| Crystal | Space group | Functional | Atomic volume [A^3/atom] | experiment |
|---|---|---|---|---|
| Ti6ZnSn | P-6m2, no. 187 | DFT-r2SCAN | 17.1 | - |
| Pr3Al4AmO12 | C2, no. 5 | DFT-r2SCAN | 10.7 | - |
| Sr2CoCuN | P4/mmm, no. 123 | DFT-r2SCAN | 20.4 | - |
| RhV2Te6 | C2/m | r2SCAN+rVV10 | 25.6 | - |
| Sc2AgAl2 | P4/mbm, no. 127 | DFT-r2SCAN | 19.6 | - |
| La3IrIn3Sn2 | P-62m | DFT-r2SCAN | 26.8 | - |
| V2CrMn | F-43m | DFT-r2SCAN | 12.9 | - |
| ZnAl2Te2Se2 | P1, no. 1 | r2SCAN+rVV10 | 27.1 | - |
| FrPtTeO6 | P312, no. 149 | DFT-r2SCAN | 18.4 | - |
| Zn2(O2)F4 | C2/m, no. 12 | r2SCAN+rVV10 | 12.6 | - |
| C2H3KN4O4 | P2_1/c, no. 14 | r2SCAN+rVV10 | 10.6 | volume 11.22 Å³/atom (296 K, diffraction) |
| Sc8AgTe3 | Pm, no. 6 | DFT-r2SCAN | 23.6 | - |
| LaAcPa2O8 | I-4m2, no. 119 | DFT-r2SCAN | 14.4 | - |
| Co2Sn3Te3 | R-3 | DFT-r2SCAN | 23.8 | - |
| CaLaRu2Sn2 | P4mm, no. 99 | DFT-r2SCAN | 24.5 | - |
| RhPd9Cu2 | P4/mmm, no. 123 | DFT-r2SCAN | 14.4 | - |